Within WC, V5MnFe4 [P4/mmm] (remark: doubtful) is found to have an average DOS within approximately ±0.2 eV of the Fermi level of 1.316 states/eV per atom, a spin polarisation of the electronic states near the Fermi level of 0.86 % and a maximum site-projected spin moment of 0.907 Bohr magnetons.
Within BLYP+D3, Mg4CdHgSe6 [P1] is found to have an electron effective mass m* of 0.17 m_e.
A sheet of AuF (on the lattice of TlF) was studied in rVV10, where its EA equals 6.3 eV.
Pd6Si [P4/mmm] was studied in OFR2, where its average DOS within approximately ±0.2 eV of the Fermi level equals 0.580 states/eV per atom.
Within HISS, ZrTa2WC4 [C2/m] is found to have a volume of 11 A^3/atom.
BaHSeBr [P63mc] was studied in r²SCAN, where its unit cell dimension a equals 5.434 Å, its unit-cell parameter c equals 9.625 Å, its theoretical density equals 4.011 g cm⁻³ and its mean nearest-neighbour (NN) spacing equals 2.367 Å.
Mg3Pd3P4 [P-43m] (using the Mg3Cu3P4 cell parameters) was studied in r²SCAN, where its mean nearest-neighbour (NN) spacing equals 2.405 Å and its average Pd-site bond length (4 nearest neighbors) equals 2.331 Å.
AlCrRh4Ga2 [P4/mmm] was studied in r²SCAN, where its average DOS within approximately ±0.4 eV of the Fermi level equals 0.454 states/eV per atom, its G_VRH equals 92.75 GPa, its Young's modulus (Voigt–Reuss–Hill average) equals 242.3 GPa, its maximum site-projected spin moment equals 3.125 Bohr magnetons, its ν_VRH equals 0.306 and its longitudinal wave speed c_L in a polycrystal equals 5.853 km/s.
Within r²SCAN, CsOsBr6 [R-3m] (at 4 GPa) is found to have a volume of 31 A^3/atom.
Within r2SCAN+D3(BJ), copper trifluoride [C2/m] (shear strain of +1.5% between the [010] and [001] directions) is found to have a magnetic moment per atom of 0.5 μB/atom.
Within PET-MAD-S 1.6 (machine-learned potential), ZrTaCSn [P3m1] is found to have a volume of 17 A^3/atom.
SrCa3Ti4O12 [Amm2] was studied in r²SCAN (remark: doubtful), where its electron effective mass m* equals 0.76 m_e.
TiNbCo5Ni [Pmm2] (using the TiNbCo5Al cell parameters) was studied in r²SCAN (remark: doubtful), where its magnetic moment per atom equals 0.5 μB/atom.
Within r²SCAN, chalcopyrite AgGaS2 [I-42d] is found to have an onset of the high-absorption region (α ≥ 10/μm) of 2.974 eV, a reflectivity at 589 nm of 22.00 %, a real part of the complex refractive index at 589 nm of 2.759, an imaginary refractive index (589 nm) of 0.140, a real part of the complex refractive index at 193 nm of 2.570 and an imaginary refractive index (193 nm) of 1.544. In experiments on it, the refractive index is 2.4 (chalcopyrite, mid-infrared).
Sn3SeTe2 [P-3m1] (under uniaxial strain of +0.5% in the [0001] direction) was studied in r²SCAN, where its volume equals 31 A^3/atom.
Rb2KNbO4 [I-42m] was studied in SevenNet-0+D3(BJ) (machine-learned potential), where its G_VRH equals 6.77 GPa, its Young's modulus (Voigt–Reuss–Hill average) equals 18.91 GPa, its stiffness matrix element C11 equals 41.15 GPa, its stiffness matrix element C12 equals 26.96 GPa, its stiffness matrix element C13 equals 26.57 GPa and its stiffness matrix element C33 equals 35.95 GPa.
Mg2HgZn2Te5 [I-4m2] was studied in GW (G0W0@r2SCAN), where its calculated band gap equals 2.1 eV.
Within PET-OMat-S (machine-learned potential), Ta3Ir3Ge2Si [P-62m] is found to have a stiffness matrix element C44 of 89.18 GPa, a ν_VRH of 0.324, a longitudinal wave speed c_L in a polycrystal of 4.861 km/s, a shear sound speed (polycrystalline) of 2.482 km/s and a θ_D from the mean sound velocity of 332.3 K.
MgTi3Ru4 [R-3m] (using the MgTi3Fe4 cell parameters) was studied in r²SCAN, where its stiffness matrix element C33 equals 302.4 GPa, its stiffness matrix element C44 equals 108.0 GPa, its ν_VRH equals 0.311, its longitudinal wave speed c_L in a polycrystal equals 6.389 km/s, its shear sound speed (polycrystalline) equals 3.345 km/s and its θ_D from the mean sound velocity equals 460.0 K.
Within r²SCAN, ordered Ta0.2Nb0.8Ru [P2/m] (uniaxially strained by +2.4% along [001], zero transverse strain) is found to have a mean nearest-neighbour (NN) spacing of 2.664 Å, a shortest Ta–neighbor distance in the first coordination shell of 2.661 Å and a maximum distance from Ta to its first-shell neighbors of 2.668 Å.
Within optB88-vdW, PbSn4HgSe6 [P2/m] is found to have an E_form of -0.5 eV/atom.
Within HSE06, Na2AgAsS4 [I-4] is found to have a unit cell dimension a of 7.109 Å, a unit-cell parameter c of 7.431 Å, a theoretical density of 3.157 g cm⁻³ and a mean nearest-neighbour (NN) spacing of 2.409 Å.
Within PBEsol, rhombohedral barium bismuth oxide is found to have a volume of 16 A^3/atom. As measured, it has a volume of 16.58 Å³/atom (diffraction).
Within OFR2, AsSeBr [P3m1] is found to have a calculated band gap of 1.1 eV.